Calculated properties

According to PBE, hcp Y [P63/mmc] (at 4.5 GPa) has a DOS within ~0.2 eV of EF of 1.902 states/eV per atom.
According to WC, RuNbN2 [P3m1] has a DOS within ~0.2 eV of EF of 0.417 states/eV per atom.
Measurements on AuSn (P63/mmc) find a Young's modulus of 71 GPa (resonance). According to PBEsol, yuanjiangite (AuSn) has a DOS within ~0.2 eV of EF of 0.326 states/eV per atom, a mean Fermi velocity ⟨vF⟩ of 11.50 10⁵ m/s, a G_Hill of 23.68 GPa, a Young's modulus (Voigt–Reuss–Hill average) of 65.36 GPa, an elastic stiffness c11 of 111.5 GPa and an elastic stiffness c12 of 83.84 GPa.
At the PBE level, In [Pm-3m] (at a pressure of 1 GPa) shows a DOS within ~0.2 eV of EF of 0.554 states/eV per atom, a mean Fermi velocity ⟨vF⟩ of 13.22 10⁵ m/s, an elastic stiffness c11 of 81.46 GPa, an elastic stiffness c12 of 15.30 GPa and an elastic stiffness c44 of -6.26 GPa.
According to PBEsol, MnRhNiGe [F-43m] has a DOS within ~0.2 eV of EF of 0.788 states/eV per atom, a mean Fermi velocity ⟨vF⟩ of 3.551 10⁵ m/s, a spin polarization ratio near the Fermi energy of -32.67 % and a max. atomic spin moment ms of 3.404 Bohr magnetons.
According to r2SCAN, TiAl2 [Cmmm] (+2% uniaxial strain along [010], other dimensions held) has a DOS within ~0.2 eV of EF of 0.411 states/eV per atom, an energy difference ΔE with respect to the unstrained lattice of 4.285 meV/atom and a σ (uniaxial, tension positive) of 4.324 GPa.
At the PBE level, AgSn [Pmmn] shows a DOS within ~0.2 eV of EF of 0.396 states/eV per atom and a mean Fermi velocity ⟨vF⟩ of 9.179 10⁵ m/s.
At the PBEsol level, CoNi3Ge2Si2 [Pm] shows a DOS within ~0.2 eV of EF of 0.301 states/eV per atom.
At the LDA level, Ag3Sn [P-6m2] (remark: doubtful) shows a DOS within ~0.2 eV of EF of 0.298 states/eV per atom and a mean Fermi velocity ⟨vF⟩ of 11.08 10⁵ m/s.
According to PBEsol, RuCoNi [P3m1] (+3% biaxial strain in the (0001) plane) has a DOS within ~0.2 eV of EF of 1.504 states/eV per atom, a mean Fermi velocity ⟨vF⟩ of 2.871 10⁵ m/s, a spin polarization ratio near the Fermi energy of -18.68 %, a max. atomic spin moment ms of 1.425 Bohr magnetons, an energy difference ΔE with respect to the unstrained lattice of 33.24 meV/atom and a direction-averaged in-plane stress σip (positive for tension) of 14.49 GPa.
According to PBEsol, VMoN2 [P63/mmc] has a DOS within ~0.2 eV of EF of 0.424 states/eV per atom.
According to PBEsol, Fe6Ga2C [P4/mmm] has a DOS within ~0.2 eV of EF of 0.734 states/eV per atom, a spin polarization ratio near the Fermi energy of -64.35 % and a max. atomic spin moment ms of 2.221 Bohr magnetons.
According to RPBE, Sn2SiGe3 [Imm2] has a DOS within ~0.2 eV of EF of 0.041 states/eV per atom.
According to r2SCAN, NaSr2SiCl [P4mm] has a DOS within ~0.2 eV of EF of 0.232 states/eV per atom.
At the r²SCAN+rVV10 level, InAlSe2Te [Cm] (+1.5% uniaxial strain along [100]) shows a DOS within ~0.2 eV of EF of 0.059 states/eV per atom.
At the PBEsol level, AuScPb2 [Fm-3m] shows a DOS within ~0.2 eV of EF of 0.825 states/eV per atom and a mean Fermi velocity ⟨vF⟩ of 5.000 10⁵ m/s.
At the revPBE level, MgAl2 [I4/mmm] (at a pressure of 4 GPa) shows a DOS within ~0.2 eV of EF of 0.405 states/eV per atom and a mean Fermi velocity ⟨vF⟩ of 10.34 10⁵ m/s.
At the revTPSS level, HfTi3N4 [C2/m] (under biaxial strain of +1.5% in the (001) plane) shows a DOS within ~0.2 eV of EF of 0.437 states/eV per atom.
According to PBEsol, AuAgSn2 [P-3m1] (at the lattice parameters of AuInSn2) has a DOS within ~0.2 eV of EF of 0.447 states/eV per atom and a mean Fermi velocity ⟨vF⟩ of 8.736 10⁵ m/s.
According to PBEsol, Ca2Si [P63/mmc] has a DOS within ~0.2 eV of EF of 0.091 states/eV per atom.
According to PBEsol+SOC, hexagonal close-packed La has a DOS within ~0.2 eV of EF of 1.721 states/eV per atom.
According to PBEsol, CV2 [P-3m1] has a DOS within ~0.2 eV of EF of 0.530 states/eV per atom and a mean Fermi velocity ⟨vF⟩ of 2.166 10⁵ m/s.
At the r²SCAN+SOC level, Sr2CuCl4I2 [I4/mmm] (at a pressure of 4.5 GPa) shows a DOS within ~0.2 eV of EF of 0.220 states/eV per atom.
At the LDA level, a free-standing 2D crystal of MoReS3Se (uniaxial strain of +0.75% parallel to the shortest primitive vector) shows a DOS within ~0.2 eV of EF of 0.485 states/eV per atom.